Computed values

With GGA-PBEsol, we obtain for Sb2AsS2 [C2/m] (remark: doubtful) a near-Fermi-level density of states (DOS, window half-width ≈ 0.2 eV) of 0.021 states/eV per atom. With GGA-PBEsol, we obtain for the (010) surface plane of NbTi2HfN4 [C2/m] (6.1 Å film) a near-Fermi-level density of states (DOS, window half-width ≈ 0.2 eV) of 0.515 states/eV per atom. With r2SCAN+rVV10, we obtain for the (101) surface plane of TlNi2S2 [I4/mmm] (10.7 Å film) a near-Fermi-level density of states (DOS, window half-width ≈ 0.2 eV) of 0.854 states/eV per atom. With r2SCAN+D3(BJ), we obtain for a sheet of TiSTe [P3m1] (3 layers) a near-Fermi-level density of states (DOS, window half-width ≈ 0.2 eV) of 0.306 states/eV per atom. Calculations on PtCu3 [Pm-3m] with GGA-PBE yield a near-Fermi-level density of states (DOS, window half-width ≈ 0.2 eV) of 0.459 states/eV per atom. With GGA-PBEsol, we obtain for a slab cut parallel to the (10-10) plane of molybdenum phosphide (about 8 Å thick, with As for the outermost P) a near-Fermi-level density of states (DOS, window half-width ≈ 0.2 eV) of 0.606 states/eV per atom. Calculations on iridium ditelluride [C2/m] with GGA-PBEsol yield a near-Fermi-level density of states (DOS, window half-width ≈ 0.2 eV) of 0.196 states/eV per atom. Calculations on the (001) surface of Ni3Al4 [C2/m] (13.7 Å film) with GGA-PBE yield a near-Fermi-level density of states (DOS, window half-width ≈ 0.2 eV) of 0.548 states/eV per atom. With RPBE, we obtain for a slab cut parallel to the (10-10) plane of molybdenum monocarbide (about 8 Å thick, with As for the outermost C) a near-Fermi-level density of states (DOS, window half-width ≈ 0.2 eV) of 0.721 states/eV per atom. With WC, we obtain for a slab cut parallel to the (001) plane of copper (about 7 Å thick, with Sb for the outermost Cu) a near-Fermi-level density of states (DOS, window half-width ≈ 0.2 eV) of 0.283 states/eV per atom. With GGA-PBE, we obtain for the (100) surface plane of RuWO4 [Cmmm] (10.1 Å film) a near-Fermi-level density of states (DOS, window half-width ≈ 0.2 eV) of 0.608 states/eV per atom. Calculations on the (111) surface plane of Sn2Au [Fm-3m] (15.4 Å film) with r2SCAN+SOC (remark: doubtful) yield a near-Fermi-level density of states (DOS, window half-width ≈ 0.2 eV) of 0.482 states/eV per atom. Calculations on the (10-10) surface plane of hcp iridium [P6_3/mmc] (11.8 Å film) with WC yield a near-Fermi-level density of states (DOS, window half-width ≈ 0.2 eV) of 1.388 states/eV per atom. With r2SCAN+D3(BJ), we obtain for a free-standing 2D crystal of SnSTe [P3m1] (4 layers) a near-Fermi-level density of states (DOS, window half-width ≈ 0.2 eV) of 0.237 states/eV per atom. With r²SCAN, we obtain for NbSi2C3 [P3m1] a near-Fermi-level density of states (DOS, window half-width ≈ 0.2 eV) of 0.452 states/eV per atom. Calculations on the (001) surface plane of NbTa2C3 [I4/mmm] (13.3 Å film) with GGA-PBEsol yield a near-Fermi-level density of states (DOS, window half-width ≈ 0.2 eV) of 0.293 states/eV per atom. Calculations on the (100) surface plane of Hf5C2N3 [R-3m] (11.2 Å film) with GGA-PBE yield a near-Fermi-level density of states (DOS, window half-width ≈ 0.2 eV) of 0.316 states/eV per atom. With PBE+D2, we obtain for a free-standing 2D crystal of niobium disulfide [P-3m1] (1 layer) a near-Fermi-level density of states (DOS, window half-width ≈ 0.2 eV) of 0.595 states/eV per atom. With GGA-PBE, we obtain for W3GeSi5 [Fmm2] (remark: doubtful) a near-Fermi-level density of states (DOS, window half-width ≈ 0.2 eV) of 0.108 states/eV per atom. With DFT-LDA, we obtain for the (110) surface of In [Im-3m] (8.1 Å film) (remark: doubtful) a near-Fermi-level density of states (DOS, window half-width ≈ 0.2 eV) of 0.493 states/eV per atom. With GGA-PBEsol, we obtain for C54 titanium digermanide [Fddd] a near-Fermi-level density of states (DOS, window half-width ≈ 0.2 eV) of 0.357 states/eV per atom. Calculations on a sheet of TiSSe [P63mc] (5 layers) with vdW-DF2 (remark: doubtful: the k-mesh, or the interpolation on it, may be too coarse) yield a near-Fermi-level density of states (DOS, window half-width ≈ 0.2 eV) of 0.240 states/eV per atom. With r²SCAN, we obtain for a slab cut parallel to the (100) plane of NbTiO4 (about 10 Å thick ({110} on the underlying tetragonal axes)) a near-Fermi-level density of states (DOS, window half-width ≈ 0.2 eV) of 0.376 states/eV per atom. With PW91, we obtain for the (100) surface of ThCr2Si2-type BaPd2As2 [I4/mmm] (6.8 Å film) (remark: doubtful) a near-Fermi-level density of states (DOS, window half-width ≈ 0.2 eV) of 0.573 states/eV per atom. With GGA-PBE, we obtain for the (11-20) surface plane of Al3CuAg [P3m1] (8.4 Å film) (remark: doubtful) a near-Fermi-level density of states (DOS, window half-width ≈ 0.2 eV) of 0.259 states/eV per atom. Calculations on the (11-20) surface plane of SnCuAuAg [P3m1] (6.3 Å film) with r²SCAN (remark: doubtful: the k-mesh, or the interpolation on it, may be too coarse) yield a near-Fermi-level density of states (DOS, window half-width ≈ 0.2 eV) of 0.341 states/eV per atom. Calculations on a slab cut parallel to the (001) plane of Au2Ti (about 13 Å thick, with Hg for the outermost Au) with r²SCAN yield a near-Fermi-level density of states (DOS, window half-width ≈ 0.2 eV) of 0.492 states/eV per atom and a max. atomic spin moment ms of 0.611 μ_B. Experiment gives CaCo2As2 (I4/mmm) an ordered moment of 0.37 μB (for Co, 10 K, saturation magnetisation). Calculations on CaCo2As2 [I4/mmm] with GGA-PBEsol yield a near-Fermi-level density of states (DOS, window half-width ≈ 0.2 eV) of 0.571 states/eV per atom, a spin polarization near the Fermi level of 23.74 % and a max. atomic spin moment ms of 0.602 μ_B. With DFT-LDA, we obtain for a (110) film of RuTi (about 9 Å thick, with Ir for the outermost Ru) a near-Fermi-level density of states (DOS, window half-width ≈ 0.2 eV) of 0.544 states/eV per atom. With DFT-LDA, we obtain for NaMoO2 [R-3m] a near-Fermi-level density of states (DOS, window half-width ≈ 0.2 eV) of 0.266 states/eV per atom and an average Fermi velocity of 6.336 10⁵ m/s. With vdW-DF-cx, we obtain for AlBNSb [P3m1] a near-Fermi-level density of states (DOS, window half-width ≈ 0.2 eV) of 0.095 states/eV per atom. Calculations on the (11-20) surface plane of BiSnCuAu [P3m1] (8.9 Å film) with r²SCAN yield a near-Fermi-level density of states (DOS, window half-width ≈ 0.2 eV) of 0.436 states/eV per atom.